DFT results

At the PBE+U level, VMn$_{5}$Ni$_{2}$O$_{12}$ in C2/m shows an E$_{f}$ of -1.71 eV per atom.

According to DFT (LDA), NiCo$_{2}$Fe in C2/m (+3% uniaxial strain along [010], other dimensions held) has a net magnetization of 1.63 μB per atom.

At the DFT (LDA) level, a sheet of FeBi2Se4 (+6% biaxial strain in its plane) shows a net magnetization of 0.56 μB per atom.

According to DFT-PBE, Al$_{2}$GaMn$_{2}$Ge in P4mm (+1.6% biaxial strain in the (001) plane, other dimensions held) has a net magnetization of 0.64 μB per atom.

At the optB88-vdW level, Pt$_{2}$NbSe$_{6}$ in P$\bar{3}$m1 (+1.8% shear strain between [1-100] and [0001]) shows a density of electronic states g(E) within roughly 0.2 eV on either side of the Fermi level of 0.365 states/eV per atom.

Experimentally, unstrained NaBr (Fm-3m) has a volume of 26.65 Å³/atom (305 K, diffraction). According to DFT-PBEsol, rock-salt NaBr in Fm$\bar{3}$m (+4.5% biaxial strain in the (001) plane) has a mean atomic volume of 28.0 Å3/atom.

At the PET-OMAD-S+D3(BJ) (machine-learned potential) level, Al$_{3}$GaN$_{4}$ in P3m1 (+1.6% uniaxial strain along [0001]) shows a ΔE vs. the undeformed cell of 2.740 meV/atom and a σ (uniaxial, tension positive) of 5.301 GPa.

At the r2SCAN+D3(BJ) level, In$_{4}$SeS$_{3}$ in P1 (-1.5% biaxial strain in the (001) plane) shows a longest Se–X distance (X = first-shell neighbor) of 2.684 angstrom and a strain perpendicular to the (001) plane of 0.597 %.